| formula | space group | system | method | result | expt. |
|---|---|---|---|---|---|
| Tm4AuN3 | P6_3/mmc, No. 194 | - | r2SCAN | density 11.92 g/cc; decomposition energy (negative if stable) 114 meV/atom; DOS(E_F) 0.34 per eV per atom | - |
| Li2ZnSiS4 | I-4, No. 82 | gap: HSE06, wavelength: 1030, thickness: 500 | r2SCAN+rVV10 with independent particles and HSE06's gap | independent-particle electronic dielectric constant 4.51 | - |
| double perovskite CoMn2ReO6 | - | - | r2SCAN+U | magnetic moment per atom 0.00 μ_B/atom | - |
| Rb2AgAs | Cmcm, No. 63 | - | r2SCAN+rVV10 | density 4.58 g/cc; decomposition energy (negative if stable) -34 meV/atom; cohesive energy 2.44 eV/atom | - |
| Ni2Al2O5 | Pmma, No. 51 | - | r2SCAN+U | atomic volume 9.3 A^3/atom | - |
| Li4BeFeN4 | I222 | - | r2SCAN | magnetic moment per atom 0.00 μ_B/atom | - |
| Ni3Si | I4/mmm, No. 139 | - | r2SCAN | density 8.12 g/cc; cohesive energy 5.05 eV/atom; DOS(E_F) 0.502 per eV per atom | Ni3Si (Cu3Au type, Pm-3m): density = 7.905 g/cm³ |
| Zr3P | I-4, No. 82 | - | r2SCAN | magnetic moment per atom 0.00 μ_B/atom | - |
| Cs2AgBiBr6 double perovskite | - | - | HSE06 | computed band gap 2.07 eV | band gap = 2.22 eV (cubic double perovskite, powder, UV-Vis absorption) |
| MnFeGa | P6_3/mmc, No. 194 | - | r2SCAN | maximum local moment m_max 3.49 μB; μ_0M 1.75 T; absolute value of the spin polarization at E_F 70 %; magnetic energy difference ΔE = E_other − E_FM (lowest-energy other order) 29 meV per magnetic atom | - |
| Li2HgSiO4 | I-42m, No. 121 | - | r2SCAN | decomposition energy (negative if stable) 22 meV/atom | - |
| TaMoTe4 | Pm, No. 6 | - | r2SCAN+rVV10 | density 8.34 g/cc; decomposition energy (negative if stable) 22 meV/atom; cohesive energy 4.40 eV/atom; DOS(E_F) 0.50 per eV per atom | - |